- zinc-blende CdTe (F-43m), (110) surface, 11.6 Å film: DFT (PBE) E_vac − E_VBM 5.2 eV; vs observed: ionisation energy 5.8 eV ((110) face)
- Na4OBr2 (No. 139), (001) face, 7.3 Å thick layer: DFT (PBE) E_vac − E_VBM 4.1 eV
- ScAlO3 perovskite (Pnma), (001) surface, 4.9 Å film: DFT (PBEsol) E_vac − E_VBM 6.2 eV
- Ba3P4 (No. 43), (010) face, 18.3 Å thick layer: DFT (PBE) E_vac − E_VBM 2.8 eV